γ-Nb4N3 (I4/mmm), (100) surface / PBEsol / specific surface energy 1.86 J/m^2
gamma′-AlCu₃ / r2SCAN, from the optical spectrum / intraband plasma frequency 8.14 eV
Cu₂IrHf₃ (P3̄m1) / r2SCAN / formation energy from the elements -0.50 eV/atom
BaY3F11 (P-1) / r2SCAN / G-modulus 38 GPa / modulus of elasticity in tension 98 GPa
AlZnLa (C2/m) / PBEsol / electrical resistivity due to phonon scattering at 300 K along the least resistive direction 40.16 μΩ cm / resistivity anisotropy ρ_max/ρ_min 1.53 / phonon contribution to the electrical resistivity at 77 K (Ziman formula) 9.29 μΩ cm / temperature coefficient of resistivity (TCR) due to electron-phonon scattering at 300 K 0.356 % per K / Drude scattering time τ at 300 K 14.1 fs / Drude plasma frequency ωp from PBEsol 2.61 eV
Ac₄N₃(011̄5) surface (R3̄m) / r2SCAN / E_vac − EF 2.65 eV
AlPdPr (P6̄2m) / r2SCAN / incompressibility 88 GPa
Al₅As₃Se₃ (Pmm2), carriers: holes / HSE06 (remark: or more) / largest eigenvalue of the HSE06 hole effective mass tensor 50 mₑ
Ir₂SrSi₂ (I4/mmm) / r2SCAN / mean atomic volume 17.8 Å³/atom
RbReO4 (I41/a) / r2SCAN / formation energy from the elements -2.05 eV/atom; vs expt.: formation enthalpy -256.9 kcal/mol, or -1.857 eV/atom (298 K)
ordered In₀.₅Ga₀.₅N (Pna2₁) / HSE06 / assured valence-band density of states effective mass at the HSE06 level 2.04 mₑ
Co₂Fe₁₅Dy₂C (C2/m) / r2SCAN (remark: 4f moments left out) / magnetic moment 2.08 μB/atom
PaCs₄O₅ (I4) / r2SCAN / incompressibility 23 GPa
GaCsO₂ (Fd3̄m) / HSE06 / calculated band gap 4.79 eV
KInTe2 (I-42d) / r2SCAN+rVV10 / mean atomic volume 38.9 Å³/atom; vs expt.: KInTe2 (I4/mcm): volume 33.78 Å³/atom (296 K, diffraction)
Al₂CrTi₃ (P3̄m1) / r2SCAN / formation energy from the elements -0.28 eV/atom